First-principles data

r2SCAN meta-GGA run on rhombohedral K2Th(BO3)2 (R-3m) finished: calculated direct band gap with SOC = 4.52 eV
r²SCAN+rVV10 run on Hg3GeTe2F6 (P-3m1) finished: calculated direct band gap with SOC = 2.97 eV
r²SCAN+rVV10 run on RbK2PaI8 (P2/m) finished: calculated direct band gap with SOC = 0.27 eV
r2SCAN meta-GGA run on monoclinic KBiGeO4 (P21/m) finished: calculated direct band gap with SOC = 3.24 eV
r2SCAN meta-GGA run on tetragonal ordered Hg0.5Zn0.5Se2C2N2 (I-4) finished: calculated direct band gap with SOC = 2.91 eV
r²SCAN+rVV10 run on monoclinic Cs3ThI7 (Cm) finished: calculated direct band gap with SOC = 2.56 eV
r²SCAN+rVV10 run on tetragonal Cs4HfTe4 (I-42m) finished: calculated direct band gap with SOC = 2.44 eV
r2SCAN meta-GGA run on orthorhombic AgPtGaO4 (Imma) finished: calculated direct band gap with SOC = 1.47 eV
r²SCAN+rVV10 run on monoclinic Pb2SnS2Cl2 (C2/m) finished: calculated direct band gap with SOC = 1.28 eV
r2SCAN meta-GGA run on monoclinic BiPtF7 (P21/c) finished: calculated direct band gap with SOC = 2.29 eV
r²SCAN+rVV10 run on orthorhombic ordered Rb0.5K0.5AuS (Amm2) finished: calculated direct band gap with SOC = 2.39 eV
r2SCAN meta-GGA run on orthorhombic TlMoO2(PO4) (Fddd) finished: calculated direct band gap with SOC = 2.99 eV
r²SCAN+rVV10 run on monoclinic BiPaS4 (P2/m) finished: calculated direct band gap with SOC = 1.62 eV
r²SCAN+rVV10 run on monoclinic Hg(BF4)Cl (C2/m) finished: calculated direct band gap with SOC = 3.02 eV
r2SCAN meta-GGA run on trigonal SrBiNpO6 (P-31c) finished: calculated direct band gap with SOC = 1.16 eV
r2SCAN meta-GGA run on monoclinic Mg2Sn3O8 (C2/m) finished: calculated direct band gap with SOC = 3.34 eV
r2SCAN meta-GGA run on cubic BaSrHgSn (F-43m) finished: calculated direct band gap with SOC = 0.19 eV
r2SCAN meta-GGA run on trigonal AcHgIO6 (P312) finished: calculated direct band gap with SOC = 2.07 eV
r2SCAN meta-GGA run on monoclinic Li4GaSbO6 (C2) finished: calculated direct band gap with SOC = 4.70 eV
r²SCAN+rVV10 run on AcIF2 (P-3m1) finished: calculated direct band gap with SOC = 4.51 eV
r²SCAN+rVV10 run on orthorhombic CsLi2I3 (Cmcm) finished: calculated direct band gap with SOC = 4.29 eV
r²SCAN+rVV10 run on tetragonal Ca3SnSe4 (P4/mmm) finished: calculated direct band gap with SOC = 0.44 eV
r2SCAN meta-GGA run on monoclinic LaTaON2 (P21/c) finished: calculated direct band gap with SOC = 1.16 eV; vs observed: LaTaON2 (alloy, Imma): band gap = 2.0 eV (optical measurement)
r²SCAN+rVV10 run on monoclinic Rb3Ta2BS11 (Cc) finished: calculated direct band gap with SOC = 2.13 eV
r²SCAN+rVV10 run on triclinic NaLi2ICl6 (P1) finished: calculated direct band gap with SOC = 2.27 eV
r2SCAN meta-GGA run on tetragonal Cu4HfSe4 (I-42m) finished: calculated direct band gap with SOC = 1.54 eV
r²SCAN+rVV10 run on orthorhombic Zr2Sb2S7 (Imm2) finished: calculated direct band gap with SOC = 1.16 eV
r2SCAN meta-GGA run on monoclinic Na2(OH)I (P21/m) finished: calculated direct band gap with SOC = 3.40 eV
r²SCAN+rVV10 run on triclinic C3BiH9 (P-1) finished: calculated direct band gap with SOC = 3.88 eV
r2SCAN meta-GGA run on trigonal CdPtF6 (P-31c) finished: calculated direct band gap with SOC = 2.63 eV
r2SCAN meta-GGA run on SrBiGaO5 (C2/c) finished: calculated direct band gap with SOC = 1.65 eV
r²SCAN+rVV10 run on monoclinic Na3PaSn2Te6 (C2/m) finished: calculated direct band gap with SOC = 0.67 eV